Calculated properties

* Ba₅SnS₆ (C2/m, #12), biaxially strained by +3% in the (100) plane, cell otherwise fixed: DFT (r2SCAN) ⟨σ∥⟩ (tension positive) 2.774 GPa
* Hf₂MnPt₉ (P4/mmm, #123), FM ordering: DFT (PBEsol) lattice parameter a 3.954 Å, c 11.84 Å, density ρ 19.45 g/cc, ⟨dNN⟩ 2.777 Å
* In₅AlP₆ (Pm, #6), biaxially strained by +2.25% in the (010) plane, cell otherwise fixed: PBE0-1/3 calculated bandgap 2.49 eV
* Cs₂HfBr₅I (I4mm, #107), -2% equibiaxial strain in (110): hybrid DFT (HSE06) calculated Eg^dir 3.788 eV, hole conductivity effective mass (directional harmonic mean) 0.941 m₀, strain energy per atom 1.584 meV atom⁻¹, ⟨σ∥⟩ (tension positive) -0.310 GPa
* A15 Ta₃Sn: PET-OMat-S (machine-learned potential) average volume per atom 18.8 Å^3/atom [measured: volume = 18.36 Å³/atom (diffraction)]
* Na₂AlVO₄ (P2/m, #10): DFT (PBEsol) (remark: not the ground state) average volume per atom 9.9 Å^3/atom
* ZrAgZn2 (Fm-3m): N12 formation enthalpy -0.15 eV/atom
* Mo₃Si₄C₇ (R3m, #160): SevenNet-l3i5 (machine-learned potential) (remark: without LO-TO splitting) highest Γ-point phonon frequency 894 cm-1
* La₄AsPTe₂ (Pmm2, #25), -1% equibiaxial strain in (001): hybrid DFT (HSE06) calculated bandgap 0.00 eV
* Ir₇Pt (Fmm2, #42), uniaxially strained by -3% along [001]: DFT (PBEsol) average volume per atom 14.1 Å^3/atom
* Pt₄S (P4̄2₁c, #114): DFT (PBEsol) average volume per atom 14.9 Å^3/atom
* AgNCO (Pm, #6): PBEsol+D3(BJ) average volume per atom 12.6 Å^3/atom